When the B1 aluminum nitride(001) surface (16.2 Å slab) is calculated with DFT-PBE, the computed minimum direct energy gap is 3.354 eV. When AlN (F-43m) is measured, the smallest direct gap is 5.93 eV (film, spectroscopic ellipsometry).
We ran DFT-r2SCAN on Ga_Pt (site 2 of 3) in WMoPt3Al7 (P312, #149) (Ga doping level: 16.7%) and found that its mean density of states in a window of roughly ±0.4 eV centred on EF is 0.439 states/eV per atom.
When N_O (site 3 of 5) in Sc2GeSiO7 (Cm, #8) (N doping level: 14.3%) is calculated with PBE0 (remark: doubtful), the computed largest Eg near the Fermi energy is 3.352 eV.
When the orthorhombic bismuth(III) selenide(100) surface (Pnma, #62) (11.7 Å slab) is calculated with DFT-r2SCAN, the ionization energy is 5.6 eV.
We ran DFT-PBE on the (110) surface of B2 RuAl (Pm-3m) (8.5 Å film) and found that its mean distance to the closest neighbouring atom is 2.589 Å, its distance between the top and bottom atomic planes of the slab is 6.332 Å and its min. internuclear distance is 2.584 Å.
When the (11-20) surface of TlInS2-II (R-3m) (7.7 Å film) is calculated with DFT-PBE, the E_vac − E_CBM is 4.4 eV.
When RbZnCl3 (P63/mmc, #194) is calculated with DFT-PBEsol, the one-third of the trace of the high-frequency dielectric tensor is 3.078, the isotropically averaged refractive index n(λ → ∞) is 1.754 and the birefringence (ne − no) is 0.064.
When a neutral H interstitial in TiS2 (P-3m1) (27-atom cell, S-rich) is calculated with PET-OMAD-S (machine-learned potential) (remark: doubtful: it includes the strain energy of another functional's geometry), the E_form is 0.2 eV.